First-principles data

crystal & symmetry & system & method & remark & result & experiment \\
\hline
WMo2N3 & Cmc21 & +1.5% biaxial strain in the (001) plane & r2SCAN & - & volume per atom 10.3 A^3/atom & - \\
CuAl3 & P4/mmm & - & r2SCAN & - & N(E) within ~0.2 eV of EF 0.282 states/eV per atom & - \\
PtCu & P-6m2, No. 187 & - & EAM (force field) & - & volume per atom 12.7 A^3/atom & - \\
Sn2CSi5 & Cmm2, No. 35 & - & PBE0 & doubtful: the k-points may have missed a band edge, or a crossing of bands & theoretical smallest valence-to-conduction band gap at the same k-point 0.416 eV & - \\
PbOsAs2 & R3m & at 4 GPa & r2SCAN & - & N(E) within ~0.2 eV of EF 0.652 states/eV per atom; mean Fermi speed 4.516 10⁵ m/s & - \\
strontium nitride chloride & R-3m, No. 166 & biaxially strained by -4.5% in the (0001) plane & PBEsol & - & volume per atom 21.1 A^3/atom & unstrained Sr2NCl (R-3m): volume = 22.81 Å³/atom (diffraction) \\
VTiO3 & Pm-3m, No. 221 & external pressure of 4 GPa & r2SCAN & - & net magnetization 0.60 μB/atom & - \\
Mg2GeSiN4 & Pc, No. 7 & +1% axial strain in the [100] direction & PET-OMAD-S (machine-learned potential) & - & strain energy 0.866 meV per atom; applied uniaxial stress (σ > 0 for tension) 2.482 GPa & - \\